hybrid DFT (HSE06) gives Pt8NiPd (space group P4/m, no. 83) a computed band gap of 0.00 eV.
hybrid DFT (HSE06) gives wurtzite ZnSe (space group P63mc) (-0.5% uniaxial strain along [11-20]) a computed band gap of 2.45 eV. As measured, unstrained ZnSe (wurtzite, P63mc) has a band gap of 2.8 eV (300 K, direct).
DFT (PBEsol) predicts that CsRbIn2I6 (space group Cm, no. 8) (remark: doubtful) has a harmonic average of the effective mass of holes over crystal directions of 1.286 m₀.
DFT (LDA) predicts that CdHgZn2TeSe3 (space group Cm) (remark: doubtful: it includes the strain energy of another functional's geometry) has an E_form of -0.41 eV/atom.
rSCAN gives Cu2IrAg (space group Pmmm, no. 47) (same cell size and shape as Ru2IrAg) a DOS near EF (about ±0.2 eV) of 0.820 states/eV per atom and an average Fermi velocity of 3.759 10⁵ m/s.
HSE03 gives 2H-MoTe2 (space group P63/mmc) (at 1 GPa) a computed band gap of 0.96 eV. When MoTe2 (2H, P63/mmc) at ambient pressure is measured, the band gap is 1.0 eV.
DFT (PBEsol) predicts that KRbCaZn2Se4 (space group Cm, no. 8) has a CBM effective mass of 0.21 m₀.
hybrid DFT (HSE06) gives CaZn2GaSi (space group I4mm, no. 107) (same cell size and shape as SrZn2GaSi) a DOS near EF (about ±0.2 eV) of 0.191 states/eV per atom.
r2SCAN+D3(BJ)-ATM predicts that half-Heusler TiPtGe (space group F-43m) has a softest optical mode frequency at q = 0 (negative if unstable) of 200.1 cm⁻¹, a mean high-frequency relative permittivity of 17.32, a directionally averaged long-wavelength refractive index of 4.162 and a birefringence n∥ − n⊥ relative to the optic axis of 0.000.
optB86b-vdW gives Fe5Al4Si (space group P4/mmm, no. 123) (+1.5% isotropic strain within the (110) plane) a magnetic moment per atom of 0.25 μB per atom.
DFT (r2SCAN) gives Al2PSb (space group Pmc21) (remark: without LO-TO splitting) a highest-frequency Γ mode without LO–TO splitting of 420 cm⁻¹.
hybrid DFT (HSE06) gives KLaSnF6 (space group P3, no. 143) a bulk modulus of 41 GPa.